DFT results

[PBEsol] Cl4 K2 Pd1 (P4/mmm, #123): theoretical direct band gap = 1.542 eV; vs expt.: optical gap 1.83 eV (single crystal, 8 K, optical absorption)
[rev-vdW-DF2] ZnGeO2 (C2/m): theoretical direct band gap = 1.413 eV